Computed values

Cs-Ga compound Cs₂Ga₃ [I4/mmm], (101) facet, 5.8 Å thick film | PBEsol | computed band gap 0.38 eV
hafnium titanium nickel germanide (Hf₂TiNi₄Ge₄) [Immm], neutral vacancy on the Ge sublattice (9-fold site), 33 atoms per supercell | vdW-DF3-opt2 | near-Fermi-level density of states (DOS, window half-width ≈ 0.4 eV) 0.472 states/eV per atom
Ti-Pt-Zn compound TiPt₂Zn₂ [C2/m], (001) facet, 13.3 Å thick film | r2SCAN+SOC (remark: doubtful: it includes the strain energy of another functional's geometry) | E_surf 1.38 J/m^2
palladium gold silicide (Pd₂AuSi₄) [R3̄m], neutral Si-on-Au antisite defect, pure-element reservoirs, 28-atom supercell | LDA (remark: doubtful: it includes the strain energy of another functional's geometry) | formation energy E_f 0.66 eV
beta-BeH₂O₂, O-site Se (site 2 of 2), sublattice concentration 1/16 | PBEsol | energy of substitution 5.13 eV
Rb₂H₂SeO₂Cl₄ [Cmc2₁] | HSE06 | computed max. energy gap near E_F 3.779 eV | computed HOMO-LUMO energy gap ΔE_HL 3.779 eV
yttrium gallium telluride (Y₆GaTe₅) [C2/m] | OFR2 | near-Fermi-level density of states (DOS, window half-width ≈ 0.4 eV) 0.439 states/eV per atom
Mo-Pt-Ni compound MoPtNi₄ [F4̄3m], Ni-site Co, sublattice concentration 1/16 | r2SCAN+rVV10 | near-Fermi-level density of states (DOS, window half-width ≈ 0.4 eV) 0.929 states/eV per atom
6R-TaSe₂, Ta-site Zr (site 1 of 2), sublattice concentration 1/8 | mBEEF (remark: doubtful: the cells may differ in a second way, such as a distortion that only some of them made, so their differences needn't come from the stated change) | near-Fermi-level density of states (DOS, window half-width ≈ 0.4 eV) 0.477 states/eV per atom
barium lanthanum silver sulfide (BaLaAgS₃) [P2₁/m], (010) facet, 8.5 Å thick film | PBEsol | E_vac − E_VBM 4.58 eV
strontium nickel copper phosphide (Sr₂NiCuP₂) [P6̄m2], neutral native P interstitial, pure-element reservoirs, 24-atom supercell | r2SCAN+SOC | formation energy E_f 0.71 eV
NaLiMn2Cl6 [R3] | r2SCAN+rVV10 | bulk modulus B_0 35 GPa
AuCuSeS3 [P21/m], (001) surface, 15.3 Å film | HSE03+SOC (remark: doubtful: it includes the strain energy of another functional's geometry) | E_surf 0.15 J/m^2
InGaAs2 [R-3m], B substituting for Ga, 1 in 7 | HSE06 (remark: doubtful: it includes the strain energy of another functional's geometry) | energy of substitution 0.46 eV
indium selenide (In₂Se), slab cut parallel to the (001) plane, roughly 9 Å in thickness, outermost In sites occupied by Tl | PBEsol | computed band gap 0.00 eV
In₆GaTe₄Se₃ [Cm], neutral vacancy on the In sublattice (site 3 of 6), 42 atoms per supercell | PBEsol | near-Fermi-level density of states (DOS, window half-width ≈ 0.4 eV) 0.364 states/eV per atom
La-Ga compound LaGa₃ [C2/m], (001) facet, 13.9 Å thick film | r2SCAN | work function 3.89 eV
iron boride (FeB) [Cmcm] | MS-B86bl | net magnetization 0.69 μ_B/atom [experimental value: FeB (Pnma): saturation moment per atom 0.549 μB (powder, magnetometry)]
rubidium calcium bromide (Rb₂CaBr₄) [C2/m], (100) facet, 12.2 Å thick film | HSE06 | computed band gap 5.23 eV
barium sulfide (BaS) [R3̄m], at a (111) biaxial strain of +0.8% | rMS-RPBEl | computed max. energy gap near E_F 2.565 eV | computed HOMO-LUMO energy gap ΔE_HL 2.565 eV [experimental value: unstrained BaS (rock salt, Fm-3m): band gap 3.78 eV (indirect)]
Zr-Co-Ni compound ZrCo₂Ni₄ [I4/mmm], (101) facet, 3.7 Å thick film | EAM (force field) | E_surf 2.22 J/m^2
Sc-Ag-Zn compound Sc₅Ag₄Zn [P4/mmm], (110) facet, 9.5 Å thick film | r2SCAN+D3(BJ) (remark: doubtful: it includes the strain energy of another functional's geometry) | E_surf 1.56 J/m^2
La-Au-Ga compound LaAuGa₂ [R3̄m], Ga-site In, sublattice concentration 1/16 | mBEEF (remark: doubtful: it includes the strain energy of another functional's geometry) | energy of substitution 0.45 eV
Mn-Al compound MnAl₂ [Fddd], (010) facet, 3.9 Å thick film | PBEsol | work function 4.70 eV
lithium silver chloride (LiAgCl₂) [I4̄2d], neutral vacancy on the Li sublattice, pure-element reservoirs, 32-atom supercell | PBEsol | formation energy E_f 3.89 eV
Sc7WSi16 [Cc], far pair | HISS | near-Fermi-level density of states (DOS, window half-width ≈ 0.4 eV) 0.241 states/eV per atom
InGaAl4As6 [Cm] | PET-OMAD-S (machine-learned potential) | VRH shear modulus G 33.63 GPa | Hill-averaged Young's modulus 85.75 GPa | highest Gamma-point phonon wavenumber of the calculated cell 361.2 cm⁻¹ | ν (Hill average) 0.275 | empirically predicted hardness H_V 5.078 GPa | longitudinal sound velocity v_l (polycrystalline) 5.001 km s⁻¹
Ru-Rh-Zn-Sn compound RuRhZnSn [F4̄3m], (110) facet, 4.4 Å thick film | r2SCAN+rVV10 | work function 4.76 eV
Sr2TeBr2 [P-3m1], (11-20) surface, 7.1 Å film | PBEsol | E_vac − E_VBM 4.48 eV
Sr-Ag-In-Al compound Sr₂Ag₄In₃Al [P4̄m2], neutral In-on-Ag antisite defect (site 1 of 3), pure-element reservoirs, 30-atom supercell | r2SCAN | formation energy E_f -0.41 eV
CsB₃H₃ [Fm3̄m], B-site C, sublattice concentration 1/24 | r2SCAN | lattice parameter along the a axis 9.529 Å | ⟨d_NN⟩ at the dopant site 1.086 Å | per-atom volume change ΔV/V_0 -1.122 %
CdHgZnS3 [Pmm2], neutral Zn-on-S antisite (next to 1 Cd, 2 Hg and 1 Zn), 24-atom cell | HSE06 (remark: doubtful: the k-points may have missed a band edge, or a crossing of bands) | computed HOMO-LUMO energy gap ΔE_HL 0.577 eV